When Ge3C (Cm) is calculated with PBE (remark: doubtful), the Hill shear modulus is 58.06 GPa, the isotropic Young's modulus in the Voigt–Reuss–Hill (VRH) scheme is 140.9 GPa, the VRH Poisson's ratio is 0.213, the polycrystalline longitudinal sound velocity is 5.429 km s⁻¹, the vt (polycrystal) is 3.277 km s⁻¹ and the Debye temperature from elastic constants is 414.2 K.
We ran LAK on Re2S3Se (P3m1) (remark: doubtful: it includes the strain energy of another functional's geometry) and found that its formation energy is -0.19 eV/atom.
When magnesium tin nitride (MgSnN2) (I-42d) is calculated with vdW-DF-cx, the atomic volume is 14.4 Å^3/atom.
When orthorhombic tridymite (silica) (C2221) ([010] axis strained uniaxially by -3%) is calculated with PET-OMAD-S (machine-learned potential), the atomic volume is 15.3 Å^3/atom. When unstrained SiO2 (C2221) is measured, the volume is 15.08 Å³/atom (diffraction).
When Al2PAs (R3m) (on the lattice of Ga2PAs) is calculated with PBE, the calculated band gap Eg is 1.42 eV.
When SiSn (R-3m) is calculated with PBE, the calculated minimum direct band gap is 0.492 eV.
When RuNbO4 (Cmmm) ([010] axis strained uniaxially by +2.4%) is calculated with PBEsol, the atomic volume is 11.2 Å^3/atom.
We ran PBEsol on LiAg7 (Fm-3m) and found that its formation energy is -0.07 eV/atom.
We ran MACE-MPA-0 (machine-learned potential) on Sr2RuNbO6 (P4/mmm) (under biaxial strain of +2% in the (001) plane) and found that its strain energy per atom is 8.792 meV/atom and its direction-averaged in-plane stress σip (positive for tension) is 5.141 GPa.
When Co2AgCu (P-6m2) is calculated with PBE (remark: doubtful), the mean distance to the closest neighbouring atom is 2.569 Å.
When indium (In) (C2/m) is calculated with PET-OMAD-S (machine-learned potential), the atomic volume is 25.7 Å^3/atom. Experiment gives In (I4/mmm) a volume of 26.02 Å³/atom (diffraction).
We ran PW91 on LaAuIn (P-62m) (remark: doubtful: it includes the strain energy of another functional's geometry) and found that its formation energy is -0.74 eV/atom.
We ran SevenNet-l3i5+D3(BJ) (machine-learned potential) on InAlPSb (Pmm2) (+0.75% biaxial strain in the (010) plane) and found that its strain energy per atom is 1.081 meV/atom and its direction-averaged in-plane stress σip (positive for tension) is 0.851 GPa.
We ran PBEsol on cubic Laves phase GdRh2 and found that its calculated band gap Eg is 0.00 eV.
When NiAuSn8 (C222) (under biaxial strain of +2% in the (001) plane) is calculated with MACE-MPA-0 (machine-learned potential), the strain energy per atom is 5.197 meV/atom and the direction-averaged in-plane stress σip (positive for tension) is 1.626 GPa.
We ran PBE+D3(BJ) on Mg6P3As (R-3m) (remark: doubtful: it includes the strain energy of another functional's geometry) and found that its formation energy is -0.34 eV/atom.
We ran PBEsol on HfSnS4 (P21/m) and found that its average nearest-neighbor distance at the 7-coordinate Sn site is 2.706 Å.
When KCrAs2S7 (C2) (under biaxial strain of +1.6% in the (001) plane) is calculated with PBE, the largest single-site spin moment (m_max) is 2.833 μB.
We ran PBE on CoPdGeSi (Pmm2) and found that its mean Fermi speed is 3.496 10⁵ m/s.
We ran EAM (force field) on TiTaW2Co12 (Amm2) and found that its wavenumber of the lowest-lying optical phonon at the Brillouin zone centre (negative if imaginary) is 65.47 cm⁻¹.
When AlBN2 (P3m1) ([0001] axis strained uniaxially by +1.2%) is calculated with PBEsol, the atomic volume is 8.3 Å^3/atom.
When Ge4N4OS (Cm) (+1% uniaxial strain along [010]) is calculated with HSE06@PBE, the calculated minimum direct band gap is 4.146 eV.
We ran r2SCAN on cubic perovskite BaNbO3 and found that its N(E) within ~0.2 eV of EF is 0.250 states/eV per atom, its Hill shear modulus is 97.43 GPa, its isotropic Young's modulus in the Voigt–Reuss–Hill (VRH) scheme is 248.7 GPa, its C11 is 341.1 GPa, its C12 is 107.4 GPa and its C44 is 86.26 GPa.
We ran MS2 on Mn2SbPb (P-6m2) (+2% biaxial strain in (0001), no Poisson relaxation) and found that its N(E) within ~0.2 eV of EF is 0.424 states/eV per atom, its mean Fermi speed is 6.107 10⁵ m/s, its spin polarization near EF is 6.35 % and its largest single-site spin moment (m_max) is 3.616 μB.